DFT results

HSE run on rokühnite (FeCl2·2H2O) finished: largest magnitude of the magnetisation integrated over one Fe-centred atomic sphere = 3.44 μ_B
HSE run on AgMn5Cl12 in C2/m finished: largest magnitude of the magnetisation integrated over one Mn-centred atomic sphere = 4.50 μ_B, largest magnitude of the magnetisation integrated over one Ag-centred atomic sphere = 0.41 μ_B, largest magnitude of the magnetisation integrated over one Cl-centred atomic sphere = 0.19 μ_B
HSE run on Li3Ni2RuO6 in C2/m finished: largest magnitude of the magnetisation integrated over one Ru-centred atomic sphere = 1.71 μ_B, largest magnitude of the magnetisation integrated over one Ni-centred atomic sphere = 1.66 μ_B
HSE run on BiFePaO6 in Cmm2 finished: largest magnitude of the magnetisation integrated over one Fe-centred atomic sphere = 4.05 μ_B, largest magnitude of the magnetisation integrated over one O-centred atomic sphere = 0.13 μ_B
HSE run on Tl2MoOF5 in I4mm finished: largest magnitude of the magnetisation integrated over one Mo-centred atomic sphere = 0.45 μ_B
HSE run on KBiCu2F8 in I422 finished: largest magnitude of the magnetisation integrated over one Cu-centred atomic sphere = 0.81 μ_B
HSE run on Ba5Ho8Mn4O21 in I4/m (remark: 4f moments left out) finished: largest magnitude of the magnetisation integrated over one Mn-centred atomic sphere = 3.97 μ_B
HSE run on Mn4O3F5 in Imm2 finished: largest magnitude of the magnetisation integrated over one Mn-centred atomic sphere = 3.81 μ_B
HSE run on LiScVCl6 in P-31c finished: largest magnitude of the magnetisation integrated over one V-centred atomic sphere = 2.49 μ_B
HSE run on TlSrMoF6 in P-31c finished: largest magnitude of the magnetisation integrated over one Mo-centred atomic sphere = 1.76 μ_B
HSE run on CoFe2(AsO4)2(OH)2·4H2O in P21/c finished: largest magnitude of the magnetisation integrated over one Fe-centred atomic sphere = 4.06 μ_B, largest magnitude of the magnetisation integrated over one Co-centred atomic sphere = 2.63 μ_B
HSE run on layered LiCrO2 in R-3m finished: largest magnitude of the magnetisation integrated over one Cr-centred atomic sphere = 2.44 μ_B [expt.: ordered moment 2.68 μB (for Cr, neutron diffraction)]
HSE run on NaAgMnBr6 in P312 finished: largest magnitude of the magnetisation integrated over one Mn-centred atomic sphere = 4.47 μ_B, largest magnitude of the magnetisation integrated over one Ag-centred atomic sphere = 0.45 μ_B, largest magnitude of the magnetisation integrated over one Br-centred atomic sphere = 0.17 μ_B
HSE run on Sr5Fe4WO15 in C2/m finished: largest magnitude of the magnetisation integrated over one Fe-centred atomic sphere = 3.92 μ_B
HSE run on ZnMoF6 in R-3 finished: largest magnitude of the magnetisation integrated over one Mo-centred atomic sphere = 1.13 μ_B
HSE run on RbCr3O8 in C2/m finished: largest magnitude of the magnetisation integrated over one Cr-centred atomic sphere = 2.36 μ_B
HSE run on Fe2(PO4)Cl in C2/c finished: largest magnitude of the magnetisation integrated over one Fe-centred atomic sphere = 3.45 μ_B
HSE run on VP2O7 in P-1 finished: largest magnitude of the magnetisation integrated over one V-centred atomic sphere = 0.79 μ_B
HSE run on BaHgMnBr4 in P2_1/m finished: largest magnitude of the magnetisation integrated over one Mn-centred atomic sphere = 4.39 μ_B
HSE run on K2AgVCl6 in C2/m finished: largest magnitude of the magnetisation integrated over one V-centred atomic sphere = 1.75 μ_B
HSE run on Na3Tl2US6 in C2/m finished: largest magnitude of the magnetisation integrated over one U-centred atomic sphere = 1.13 μ_B
HSE run on TlCoCl4 in P-1 finished: largest magnitude of the magnetisation integrated over one Co-centred atomic sphere = 2.92 μ_B, largest magnitude of the magnetisation integrated over one Cl-centred atomic sphere = 0.17 μ_B
HSE run on Cs2PtF5 in P4/mmm finished: largest magnitude of the magnetisation integrated over one Pt-centred atomic sphere = 0.46 μ_B
HSE run on MnAsO4 in P2_1/c finished: largest magnitude of the magnetisation integrated over one Mn-centred atomic sphere = 3.31 μ_B